First-principles data

BaMn2PBi [I4mm] | DFT-PBEsol (remark: not the ground state) | atomic volume: 21.2 Å^3/atom
CuCoSnSe4 [Imma], +1% (001) biaxial strain | PET-OMAD-S (machine-learned potential) | energy difference ΔE with respect to the unstrained lattice: 1.356 meV atom⁻¹ | average in-plane normal stress (+ tensile, − compressive): 1.033 GPa
CrAlF6 [Fm-3m] | DFT-PBEsol | ΔEf: -3.07 eV/atom
SnCdSeTe [P21/m] | r2SCAN+rVV10 (remark: doubtful: the gap is so narrow that the bands may be crossed or inverted) | calculated band-gap energy: 0.11 eV
lanthanum lutetium oxide [P3m1], +1.6% (11-20) biaxial strain | HSE06@PBE | calculated band-gap energy: 5.85 eV; vs experiment: LaLuO3 (Pnma): optical gap = 5.6 eV (at an unstated temperature, on a single crystal)
TiWS2Se2 [P-3m1], -0.5% (0001) biaxial strain | DFT (LDA) | electronic DOS in a window of about ±0.4 eV centered on the Fermi energy: 0.295 states/eV per atom
TiPtIn [P63/mmc] | MS-B86bl | ΔEf: -0.63 eV/atom
Ti3Sn [Pm-3m] | WC | electronic DOS in a window of about ±0.2 eV centered on the Fermi energy: 1.496 states/eV per atom | avg. Fermi velocity vF: 1.949 10⁵ m/s
V7Ag [I4/mmm] | PET-OMAD-S (machine-learned potential) | bulk elastic modulus: 171 GPa
AgLiZnGeTe4 [I-4] | DFT-r2SCAN | orientationally averaged effective hole mass (harmonic average): 0.248 mₑ
beryllia [P42/mnm], -3% strain applied along the [100] axis | Tersoff (force field) | energy difference ΔE with respect to the unstrained lattice: 8.373 meV atom⁻¹ | axial stress under uniaxial loading (tensile positive): -11.11 GPa
V4Rh4As3P [Pm] | DFT-HSE06 | magnetization M: 0.65 μB/atom
Ca2CrP3 [P-1] | DFT-PBEsol | lowest Γ-point phonon frequency excluding acoustic modes (imaginary reported as negative): 109.3 1/cm
Sc3RuCoGa4 [P-6], (0001) plane strained biaxially by -2.4%, remaining dimensions unchanged | DFT-PBEsol | electronic DOS in a window of about ±0.2 eV centered on the Fermi energy: 0.573 states/eV per atom | energy difference ΔE with respect to the unstrained lattice: 18.55 meV atom⁻¹ | average in-plane normal stress (+ tensile, − compressive): -7.844 GPa
TaSn3S8 [P-3m1] | HSE06+D3(BJ) | electronic DOS in a window of about ±0.4 eV centered on the Fermi energy: 0.127 states/eV per atom
Pd2AuAgSn4 [P-3m1], using the Pd2AuCuSn4 cell parameters | DFT (LDA) | electronic DOS in a window of about ±0.2 eV centered on the Fermi energy: 0.385 states/eV per atom
MoRu2Zn [Fm-3m] | MACE-MPA-0 (machine-learned potential) | ΔEf: -0.01 eV/atom
VCo2Si [Fm-3m] | WC | magnetization M: 0.68 μB/atom
CsCl-type barium monoselenide | DD-RSH-CAM | calculated direct band gap: 2.506 eV; vs experiment: BaSe (NaCl type, Fm-3m): smallest direct gap = 3.66 eV (single crystal, 2 K, direct gap at X point)
Ni2Co5Cu [Cmmm] | DFT (LDA) | ΔEf: 0.06 eV/atom
K2FeRuO6 [R3m], -0.5% strain applied along the [0001] axis | DFT-HSE06 | magnetization M: 0.20 μB/atom
ZrSeTe [P21/m], at 2 GPa | HLE17 | electronic DOS in a window of about ±0.2 eV centered on the Fermi energy: 0.124 states/eV per atom
RhSn2 [Fm-3m] | vdW-DF-C09 | lowest Γ-point phonon frequency excluding acoustic modes (imaginary reported as negative): 144.7 1/cm
CH3SiNO [Pnma], -1% (001) biaxial strain | RS-DDH | calculated band-gap energy: 9.27 eV